Compound & Space group & observed & Theory & Remark & Result \\
\hline
Pb4Ga4GeS12 & P-421c & band gap = 2.35 eV (tetragonal, approximate) & HSE06+D3 & - & theoretical electronic band gap 2.99 eV \\
CsCl-type caesium bromide & - & formation enthalpy = -2.05 eV/atom (298 K) & DFT-HSE06 & - & formation energy -1.90 eV per atom \\
cubic BaTiO3 & Pm-3m & a = 3.98 Å (E2_1 (perovskite type)) & DFT-HSE06 & - & a-axis lattice constant 3.977 Å \\
Ni3Sn4 & C2/m & shear modulus = 45 GPa, Young's modulus = 133 GPa, Poisson's ratio = 0.33 (monoclinic) & vdW-DF-cx & - & shear modulus (isotropic average) 53.4 GPa; isotropic Young's modulus 138 GPa; effective isotropic Poisson ratio 0.294; elastic constant C11 197 GPa; elastic constant C12 74.1 GPa; elastic constant C13 69.1 GPa \\
V4KO10 & Cmcm, no. 63 & a = 3.678, b = 11.612, c = 18.633 Å (diffraction, on the paper's own axes) & PBE0 & - & a-axis lattice constant 3.618 Å; lattice parameter b 11.477 Å; lattice constant c 19.357 Å \\
rock salt potassium bromide & Fm-3m, no. 225 & zone-centre TO phonon = 113 cm⁻¹ (rock-salt, single crystal, from assignment of second-order Raman spectra) & vdW-DF2 & - & Γ-point TO mode frequency 116 cm^-1 \\
niobium(V) iodide & P-1, no. 2 & a = 7.591, b = 10.322, c = 6.977 Å (X-ray diffraction, on the paper's own axes) & HSE06+D3 & - & a-axis lattice constant 6.859 Å; lattice parameter b 7.452 Å; lattice constant c 10.124 Å; lattice angle α 108.80 °; lattice angle β 90.95 °; γ 116.22 ° \\
NASICON-type RbTi2P3O12 & - & bulk modulus = 104 GPa (R-3c, single crystal, high-pressure single-crystal XRD) & optB86b-vdW, Reuss's bound, as under hydrostatic pressure & - & bulk modulus 114 GPa \\
low-temperature argyrodite SnAg8Se6 & - & a = 11.07 Å (β', 298 K, on the paper's own axes) & r2SCAN+D3 & it relaxed far from the starting structure & a-axis lattice constant 7.971 Å; lattice parameter b 7.763 Å; lattice constant c 10.921 Å \\
millerite (NiS) & R3m & NiS (nickel arsenide structure, P63/mmc): ordered moment = 1.7 μB (for Ni, low-temperature antiferromagnetic phase) & r2SCAN+D3 & D3 may have made this false & spin magnetic moment μS on the nickel atom 0.25 Bohr magnetons \\
potassium chromate(VI) & Pnma, no. 62 & - & PBE0 & - & theoretical electronic band gap 5.45 eV \\
Au3Hf & Pmmn, no. 59 & - & PBE+D3 & - & average volume per atom 17.8 A^3/atom \\